Simulation summary

Compound & Symmetry & System & Method & Average volume per atom [Å^3/atom] & expt. \\
\hline
Si$_{3}$GeSn$_{2}$ & #44 & (001) in-plane biaxial strain of +2% & GFN1-xTB (tight binding) & 25.8 & - \\
hexagonal Li$_{3}$P & #194 & (11$\bar{2}$0) in-plane biaxial strain of +1% & MACE-MPA-0+D3(BJ) (machine-learned potential) & 13.8 & unstrained Li3P (P63/mmc): volume 14.63 Å³/atom (167 K, diffraction) \\
HfMn$_{6}$Sn$_{6}$ & #191 & uniaxial strain ∥ [0001]: +1.5% & DFT-PBEsol & 16.8 & - \\
ordered ZnS$_{0.6}$Te$_{0.4}$ & #160 & uniaxial strain ∥ [11$\bar{2}$0]: -3% & DFT-PBEsol & 22.2 & - \\
HfSnSe$_{4}$ & #164 & at p = 3 GPa & PBE+D3(BJ) & 23.2 & - \\
wurtzite AlSb & - & (0001) in-plane biaxial strain of -1.2% & PBE+D4 & 28.6 & unstrained AlSb (F-43m): volume 28.86 Å³/atom (diffraction) \\
ZrTiVN & #187 & (0001) in-plane biaxial strain of -1% & vdW-DF2 & 15.0 & - \\
MoCSi & #107 & (001) in-plane biaxial strain of +1% & DFT-r2SCAN & 12.8 & - \\